First-principles data

With BEEF-vdW, with its ensemble's spread, we obtain for B31 rhodium germanide an E_f of -0.50 eV/atom. Experimentally, it has a formation enthalpy of -113.8 kJ/mol (direct synthesis calorimetry). With LAK, we obtain for chalcopyrite lithium gallium telluride [I-42d, tetragonal] an E_f of -0.74 eV/atom. With r2SCAN, we obtain for CuSiO3·H2O [R-3] an E_f of -1.70 eV/atom. Experiment gives it a formation enthalpy of -1.761 eV/atom (dioptase). With B3LYP, we obtain for monoclinic double perovskite strontium yttrium niobate an E_f of -3.41 eV/atom. Calculations on Cs2NaBiCl6 [Fm-3m] with optB86b-vdW yield an E_f of -1.83 eV/atom. With PBE0, we obtain for cesium silver bismuth chloride double perovskite an E_f of -1.46 eV/atom. Calculations on Ca5(BO3)3F [Cm] with vdW-DF3-opt2 yield an E_f of -3.20 eV/atom. Calculations on X2-YSO [C2/c, monoclinic] with revPBE+D3 yield an E_f of -3.36 eV/atom. When Y2SiO5 (C2/c) is measured, the formation enthalpy is -2868 kJ/mol (high-temperature drop solution calorimetry). Calculations on SrB4O7 [Pmn21] with B3LYP yield an E_f of -2.81 eV/atom. When SrB4O7 (Pmn21) is measured, the formation enthalpy is -3332.6 kJ/mol, or -2.8783 eV/atom (orthorhombic, 298 K). Calculations on C14 ZrAl2 [P63/mmc] with PET-OMat (a learned potential that was trained on PBE), at its own relaxed structure and not DFT's yield an E_f of -0.54 eV/atom. In experiments on it, the formation enthalpy is -168.9 kJ/mol, or -0.5835 eV/atom (C14 Laves, MgZn2 type (hP12), 298 K, solution calorimetry in liquid Al). With r²SCAN+rVV10, we obtain for lanthanum copper oxyselenide [P4/nmm, tetragonal] an E_f of -2.25 eV/atom. With PBEsol, we obtain for 1T-hafnium ditelluride an E_f of -0.81 eV/atom. With OFR2, we obtain for Fe2MnGa [Fm-3m, cubic] an E_f of -0.07 eV/atom. Calculations on ZnCr2O4 [Fd-3m] with PBEsol yield an E_f of -1.90 eV/atom. When it is measured, the formation enthalpy is -1539 kJ/mol (third-law analysis of published high-temperature equilibria). Calculations on wurtzite zinc sulphide with PBE+D3 yield an E_f of -0.82 eV/atom. Measurements on ZnS (sphalerite, F-43m) find a formation enthalpy of -205.98 kJ/mol (298.15 K). Calculations on Cs3Cu2I5 [Pnma] with HSE06, corrected for spin-orbit coupling yield an E_f of -1.18 eV/atom.